Computed values

YNiSi2 (space group Amm2)
functional: r²SCAN
calculated density: 4.425 g/cm^3
mean distance to the closest neighbouring atom: 2.388 angstrom
unit-cell parameter a: 4.082 angstrom
unit-cell parameter b: 5.921 angstrom
lattice parameter c: 6.328 angstrom
average first-shell bond length around the Si site: 2.179 angstrom

Cd$_{2}$Ca$_{2}$KAs$_{3}$ (space group R$\bar{3}$m)
functional: SevenNet-l3i5 (machine-learned potential)
incompressibility: 27 GPa

CuAuK$_{2}$Se$_{2}$ (space group C2/m)
functional: GGA-PBEsol
remark: without LO-TO splitting
top zone-centre optical mode: 318 cm-1

Mg2CdZnSe3S (space group Cm)
functional: GGA-PBEsol
E$_{f}$: -0.95 eV per atom

SnZnAuRu (space group F$\bar{4}$3m)
functional: HSEsol
computed E$_{g}$: 0.00 eV

HgAg$_{2}$GeSe$_{2}$Te$_{2}$ (space group Fmm2)
functional: PBEsol+D3(BJ)
remark: doubtful: it includes the strain energy of another functional's geometry
E$_{f}$: -0.01 eV per atom

In5P2AsSb2 (space group R3m)
functional: r²SCAN
cell volume per atom: 29.9 Å³ per atom

macedonite (TiPbO$_{3}$), -1.2% uniaxial deformation along [100]
functional: GGA-PBEsol
computed E$_{g}$^dir: 2.572 eV

NaGaO2 (space group R-3m), +2% biaxial strain in the (0001) plane
functional: HSE
cell volume per atom: 10.6 Å³ per atom
measured: unstrained NaGaO2 (Pna21): volume 13.12 Å³/atom (diffraction)

Al3As2Sb (space group P3m1), +1% biaxial strain in the (0001) plane
functional: PET-MAD-S 1.6 (machine-learned potential)
average κ$_{L}$ at 300 K: 37.28 W/(m·K)
κ$_{lat}$ ⊥ c at 300 K: 42.64 W/(m·K)
c-axis component of the lattice thermal conductivity tensor at 300 K: 26.57 W/(m·K)
average lattice thermal conductivity of the isotopically pure crystal at 300 K: 37.81 W/(m·K)

InGa4As5 (space group R3m)
functional: r²SCAN
frequency of the lowest Γ-point optical mode (negative values denote imaginary frequencies): 39.43 cm-1

Al$_{2}$SrTe$_{4}$ (space group I422), -1.5% biaxial strain parallel to (001)
functional: GGA-PBEsol
strain energy per atom: 2.515 meV per atom
mean in-plane stress σ$_{∥}$ (positive = tensile): -0.847 GPa